Computed values

InPd₂Sr (space group Pmmn, orthorhombic) / DFT-r2SCAN / average volume per atom: 23.9 Å^3/atom
D024 TiPd3 (space group P63/mmc) / SevenNet-l3i5 (machine-learned potential) / average volume per atom: 15.2 Å^3/atom [observed: TiPd3 (Pm-3m): volume = 13.94 Å³/atom (diffraction)]
GaAl₃Y₄O₁₂ (space group P1̄, triclinic) / DFT-r2SCAN / average volume per atom: 10.4 Å^3/atom
NbNaK₂Se₄ (space group I4̄2m, tetragonal) / PET-OMat-S+D3(BJ) (machine-learned potential) / average volume per atom: 28.5 Å^3/atom
TiZrHfCo₆Si₆ (space group Fmm2, orthorhombic) / SevenNet-0 (machine-learned potential) / average volume per atom: 13.3 Å^3/atom
Rb₂TeCl₂Br₄ (space group I4/m, tetragonal) / DFT-PBEsol / average volume per atom: 32.8 Å^3/atom
ordered MoSe₁.₅Te₀.₅ (space group C2/m, monoclinic) / rVV10 / average volume per atom: 22.7 Å^3/atom
CoNiMg₂Sb₂ (space group Ibam, orthorhombic) / DFT-PBEsol / average volume per atom: 17.9 Å^3/atom
Bi₂GaAlS₄ (space group C2/m, monoclinic) / DFT-PBEsol / average volume per atom: 21.9 Å^3/atom
InCoY₂ (space group Cmcm, orthorhombic) / DFT-PBEsol / average volume per atom: 22.9 Å^3/atom
RbSb2Se4 (space group P-1) / DFT-HSE06 / average volume per atom: 32.6 Å^3/atom
Pt₈Fe (space group I4/mmm, tetragonal) / MEAM (force field) / average volume per atom: 14.7 Å^3/atom